Calculated properties

- double perovskite Cs2LiLuCl6: r2SCAN+rVV10 mean atomic volume 27.4 Å^3/atom
- trigonal lithium hexafluorosilicate [P321, #150]: r2SCAN+rVV10 shear modulus of elasticity 34 GPa, Young's modulus E 85 GPa
- fluorite-type niobium dihydride: r2SCAN net spin moment 0.00 Bohr magnetons per atom
- LiBeAs [P4/nmm]: r2SCAN enthalpy of formation -0.58 eV per atom
- orthorhombic Li2MgSiS4 [Pmn21, #31]: HSE06 calculated energy gap 4.49 eV
- hexagonal KZnSb [P63/mmc, #194]: G0W0 with spin-orbit coupling calculated energy gap 1.30 eV
- hexagonal sodium zinc antimonide [P63mc, #186]: r2SCAN mean atomic volume 22.5 Å^3/atom; vs expt.: NaZnSb (P4/nmm): volume 24.61 Å³/atom (diffraction)
- trigonal sodium hexafluorotitanate [P321, #150]: r2SCAN+rVV10 (remark: without LO-TO splitting) highest phonon wavenumber at q = 0 (without LO–TO splitting) 639 cm-1
- tetragonal TmPt2Si2(101) [I4/mmm, #139]: r2SCAN surface energy γ 1.41 J/m2
- cubic Cs2LiTlF6 [Fm-3m, #225]: HSE06 calculated E_g (direct) 5.45 eV
- K2GeF6 [P-3m1]: r2SCAN clamped-ion dielectric permittivity ε(∞) 2.06
- tetragonal yttrium oxyiodide [P4/nmm, #129]: HSE06 calculated E_g (direct) 4.77 eV
- TlLaTe2 [R-3m]: r2SCAN+rVV10 highest value of the Brillouin figure n⁷p²/(ρv) 4433.8 10⁻⁹ m² s/kg, pressure dependence of the mean index of refraction d⟨n⟩/dP 49.89 10⁻³ per GPa, largest stress-optical coefficient 68.3 per TPa, maximum M_2 (longitudinal acoustic mode) 188.14 10⁻¹⁵ s³/kg
- hexagonal Sc5Pt9Si7 [P-6, #174]: r2SCAN majority-minus-minority spin polarisation of the current 0.0 %, min. plasma freq. over all directions 1.13 eV, max. eigenvalue of the ω_p tensor 1.80 eV, ρλ figure of merit 69.9 10⁻¹⁶ Ω m², product of bulk resistivity and mean free path along the most favourable axis 42.7 10⁻¹⁶ Ω m², resistivity–mean free path product along the least favorable axis 102.6 10⁻¹⁶ Ω m²
- cubic scandium arsenide [Fm-3m, #225]: PET-OMat, quasi-harmonic to first order (on a structure that the potential relaxed and DFT didn't) average linear thermal expansion coefficient at 300 K (machine-learning potential) 12.0 ppm/°C, linear thermal expansivity α averaged over 300–1000 K with a machine-learned force field 12.7 ppm/°C, thermodynamic Grüneisen parameter at 300 K computed with a machine-learned interatomic potential 1.58, α_a(300 K) from a machine-learned interatomic potential 12.0 ppm/°C, b-axis CTE at 300 K (ML potential) 12.0 ppm/°C, α_c (300 K, MLIP) 12.0 ppm/°C
- γ-titanium aluminide [P4/mmm, #123]: PBEsol net spin moment 0.00 Bohr magnetons per atom